Compound & Symmetry & System & Theory & Remark & Result & experiment \\
\hline
gamma-lithium metaborate & - & - & LDA & - & computed smallest direct gap 7.239 eV & LiBO2 (P21/c): optical gap 7.56 eV (vacuum-UV transmission cutoff) \\
wurtzite-stannite Cu$_2$MgSiS$_4$ & - & +1% biaxial strain in the (001) plane & TM & doubtful: the cell may not be fully relaxed & energy relative to the unstrained cell 0.921 meV/atom; mean in-plane stress, positive in tension 1.170 GPa & - \\
CrBaO$_3$ & Pm$\bar{3}$m & on the lattice of BaMoO3 & PBEsol & - & lowest optical phonon at the zone centre (negative if imaginary) -326.8 cm⁻¹ & - \\
Mg7Sb & P-6m2 & - & OFR2 & - & volume 22.0 Å³ per atom & - \\
gadolinium oxide fluoride (GdOF) & P4/nmm & - & DD-RSH-CAM & - & largest spin moment on one atom 6.983 μB & - \\
L12 Ni3Sn & Pm-3m & -0.8% uniaxial strain along [001] & r2SCAN+SOC & - & density of states within about 0.2 eV of the Fermi level 0.664 states/eV per atom; mean Fermi velocity 1.493 10⁵ m/s; energy relative to the unstrained cell 0.432 meV/atom; uniaxial stress, positive in tension -1.391 GPa & - \\
HP3-silicon(IV) sulfide & - & -1.6% biaxial strain in the (100) plane & r2SCAN & - & energy relative to the unstrained cell 3.208 meV/atom; mean in-plane stress, positive in tension -1.397 GPa & - \\
KScTi2O6 & Imm2 & on the lattice of KScHf2O6 & HSE06 & - & mean distance to the nearest neighbour 1.973 Å; mean distance from the Ti site to its 6 nearest neighbours 2.090 Å & - \\